DFT results

1. (110) Ru2AuAl3 surface (P4/mmm), film 10.9 angstroms in thickness: DFT-LDA (remark: doubtful: it includes the strain energy of another functional's geometry) specific surface energy 2.01 J/m2
2. V2MnBr6 (C2/m), free-standing 2D crystal, layer count 2: SOGGA (remark: not the ground state; doubtful: the gap is so narrow that the bands may be inverted) hole effective mass m_h* harmonically averaged over directions 4.095 mₑ
3. mcbirneyite (copper(II) orthovanadate), Mo-on-vanadium substitution, 1 out of 4: GGA-PBEsol (remark: doubtful: the cells may be in different spin or electronic states, so their differences needn't come from the stated change) spin polarization P close to the Fermi level -40.56 %, net magnetic moment of the simulation cell (spin only) 2.996 Bohr magnetons
4. ordered Ba0.5Sr0.5Ir (Pmc21): BEEF-vdW N(E) within ~0.4 eV of E_F 0.605 states/eV per atom, mixing energy relative to BaIr and SrIr in the Pnma structure 6.796 meV per atom
5. Ca2ZnGa3Al4 (P-4m2), neutral Al on the Ga site (4-fold site), cell size N_atoms = 30: HSE N(E) within ~0.4 eV of E_F 0.204 states/eV per atom
6. Ta3TiC2Sn2 (P3m1), neutral N interstitial, 32-atom cell: v2-sregTM N(E) within ~0.4 eV of E_F 0.463 states/eV per atom
7. barium metavanadate (P21/c): r²SCAN average volume per atom 13.3 Å³ per atom
8. In2SbAsS6Se2 (P1): PBEsol+D3(BJ) (remark: doubtful: it includes the strain energy of another functional's geometry) mixing energy relative to InAsS3Se and InSbS3Se in the P1 structure 1.943 meV per atom
9. ZrTiMoCu (F-43m), Ta-on-Ti substitution, 1 out of 8: MACE-MPA-0 (machine-learned potential) substitution energy E_sub 0.24 eV
10. (100) Ag5Cu3 surface (I4mm), film 9.9 angstroms in thickness: WC vacuum work function 4.26 eV
11. TaSi2C3 (Cm), neutral Si self-interstitial, cell size N_atoms = 36: r2SCAN+SOC N(E) within ~0.4 eV of E_F 0.167 states/eV per atom
12. Ta3Rh (Pm-3n), neutral missing Rh atom, cell size N_atoms = 32: MGGAC N(E) within ~0.4 eV of E_F 0.720 states/eV per atom
13. HfZr3S8 (R-3m), sheet, 1 layer: rVV10 (remark: doubtful: it includes the strain energy of another functional's geometry) heat of formation -1.59 eV/atom
14. YScAuAg (F-43m), neutral missing Sc atom, 32-atom cell, chemical potentials of the pure elements: SevenNet-l3i5 (machine-learned potential) defect formation enthalpy ΔH_f 1.34 eV
15. (101) CoNi5 surface (P4/mmm), film 9.5 angstroms in thickness: r²SCAN average nearest-neighbor distance 2.393 Å, slab thickness d between the centres of the outermost atoms 8.560 Å, shortest interatomic contact 2.331 Å
16. CdI2 (P-3m1): DFT-LDA average volume per atom 34.2 Å³ per atom; vs measured: volume 35.47 Å³/atom (diffraction)
17. (010) ordered AlAs0.5Sb0.5 surface (Pmc21), film 7.2 angstroms in thickness: HSE specific surface energy 0.58 J/m2
18. (100) samarium oxide bromide surface (P4/nmm), film 7.8 angstroms in thickness: GGA-PBEsol magnetization M 1.67 μ_B/atom
19. LaAuS2 (Pbcm), P-on-S substitution (5-fold site), 1 out of 16: r2SCAN+rVV10 (remark: doubtful: it includes the strain energy of another functional's geometry) substitution energy E_sub 2.67 eV
20. Sc6AsP2Sb3 (C2/m): MACE-MPA-0 (machine-learned potential) G_VRH 43.92 GPa, E_Hill 110.5 GPa, ω_max(Γ) of the simulation cell 296.0 cm-1, mixing energy relative to Sc2AsSb and Sc2PSb in the R-3m structure 3.300 meV per atom, ν_VRH 0.258, polycrystalline P-wave velocity 5.293 km/s
21. Cu6Zn5Al (Cmmm): PET-MAD-S 1.6 (machine-learned potential) G_VRH 40.46 GPa, E_Hill 108.9 GPa, ν_VRH 0.345, polycrystalline P-wave velocity 4.586 km/s, shear sound speed (polycrystalline) 2.229 km/s, Debye characteristic temperature from elastic data 321.4 K
22. (0001) Pt2AuTe3 surface (P-3m1), film 10.2 angstroms in thickness: optB88-vdW (remark: doubtful: it includes the strain energy of another functional's geometry) specific surface energy 0.36 J/m2
23. hexagonal zinc monosulfide, Nb-on-Zn substitution, 1 out of 18: r2SCAN+D3(BJ)-ATM net magnetic moment of the simulation cell (spin only) 3 Bohr magnetons, largest atomic spin magnetic moment 1.688 Bohr magnetons
24. ZrNiSi2 (Cmcm), Cu-on-Ni substitution, 1 out of 8: SOGGA (remark: doubtful: it includes the strain energy of another functional's geometry) substitution energy E_sub 1.44 eV